Computed values

## BaCrF6 (R-3m), at 4 GPa
CHGNet 0.3.0 (machine-learned potential) results
volume: 13.8 Å³/atom
experiment: BaCrF6 (R-3m) at ambient pressure: volume = 13.83 Å³/atom (diffraction)

## tetragonal TaRuAu (I4mm)
MACE-MPA-0 (machine-learned potential) results
volume: 16.5 Å³/atom

## rhombohedral Nb2Mo3 (R-3m)
HSE results
volume: 16.3 Å³/atom

## CaMgZnWO6 (R3)
GGA-PBEsol results
volume: 11.5 Å³/atom

## Ag2HgGeSe4 (I-4)
HSE results
volume: 26.8 Å³/atom

## rhombohedral La2CoNiO6 (R-3)
MACE-MPA-0 (machine-learned potential) results
volume: 11.9 Å³/atom

## delta-Ni2Al3 (P-3m1)
OFR2 results
volume: 13.4 Å³/atom

## orthorhombic Sr4Au4As3P (Imm2)
GGA-PBEsol results
volume: 24.9 Å³/atom